When AlNaPH (No. 186) is calculated with r2SCAN+rVV10, the lattice thermal conductivity in its best direction at 300 K by the Boltzmann equation in r2SCAN is 6.67 W/(m K).
When epsilon-In2S3 is calculated with Boltzmann equation in r2SCAN+rVV10, the share of the lattice thermal conductivity that is tunnelling between modes at 300 K by the Boltzmann equation in r2SCAN is 5.54 %, the ratio of the best direction's lattice thermal conductivity to the worst's at 300 K by the Boltzmann equation in r2SCAN is 1.25, the lattice thermal conductivity in its worst direction at 300 K by the Boltzmann equation in r2SCAN is 3.79 W/(m K), the mean width of the phonons, as a share of their frequency, at 300 K by the Boltzmann equation in r2SCAN is 2.78 % and the mean lattice thermal conductivity at 300 K by the Boltzmann equation in r2SCAN is 4.10 W/(m K).
When BaY2Te4 (Pnma) is calculated with Boltzmann equation in r2SCAN+rVV10, the share of the lattice thermal conductivity that is tunnelling between modes at 300 K by the Boltzmann equation in r2SCAN is 9.87 %, the ratio of the best direction's lattice thermal conductivity to the worst's at 300 K by the Boltzmann equation in r2SCAN is 2.35, the lattice thermal conductivity in its worst direction at 300 K by the Boltzmann equation in r2SCAN is 1.19 W/(m K), the mean width of the phonons, as a share of their frequency, at 300 K by the Boltzmann equation in r2SCAN is 1.31 % and the mean lattice thermal conductivity at 300 K by the Boltzmann equation in r2SCAN is 1.79 W/(m K).
We ran r2SCAN's bands fitted to HSE06's (with spin-orbit coupling) on ZrS2 (No. 164) and found that its band gap of the bands used, in HSE06 with spin-orbit coupling is 1.36 eV.
We ran r2SCAN+rVV10 on CuGaGeTe4 (I-4) and found that its volume is 28.9 Å³ per atom.
We ran DFT-HSE06 on Ba2PdAs2O8 (No. 12) and found that its calculated band gap is 3.67 eV.
When TaZn2N3 (No. 36) is calculated with Boltzmann equation in r2SCAN, the share of the lattice thermal conductivity that is tunnelling between modes at 300 K by the Boltzmann equation in r2SCAN is 0.81 %, the ratio of the best direction's lattice thermal conductivity to the worst's at 300 K by the Boltzmann equation in r2SCAN is 1.17, the lattice thermal conductivity in its worst direction at 300 K by the Boltzmann equation in r2SCAN is 21.52 W/(m K), the mean width of the phonons, as a share of their frequency, at 300 K by the Boltzmann equation in r2SCAN is 0.82 % and the mean lattice thermal conductivity in r2SCAN at 300 K is 22.89 W/(m K).
When ordered Mg0.75Zn0.25Te (No. 121) is calculated with DFT-r2SCAN, the energy of formation is -0.93 eV per atom.
When Ruddlesden-Popper Sr3Cr2O7 (I4/mmm) is calculated with r2SCAN+U (remark: the magnetic order is undecided), the largest atomic moment is 1.65 μB and the magnetisation is 0.00 T.
When ordered PbZr0.5Ti0.5O3 (No. 107) is calculated with r2SCANh, the electronic permittivity is 5.67, the lowest optical vibration at Γ is -14 cm⁻¹ and the highest vibration at Γ, with the longitudinal shift is 824 cm⁻¹. When PbZr0.5Ti0.5O3 (perovskite, P4mm) is measured, the electronic permittivity is 5.64 (film, spectroscopic ellipsometry).
We ran DD-r2SCANH with spin-orbit coupling on Pb4SiS6 (No. 9) and found that its excess of the least direct gap over the band gap by DD-r2SCANH is 0.24 eV.
We ran r2SCAN, intrinsic part, bands filled at 300 K on Al3MoHf2 (No. 166) and found that its spin Hall conductivity in r2SCAN with the spin along its own flow is 47 ħ/e S/cm and its spin Hall conductivity in r2SCAN is -461 ħ/e S/cm.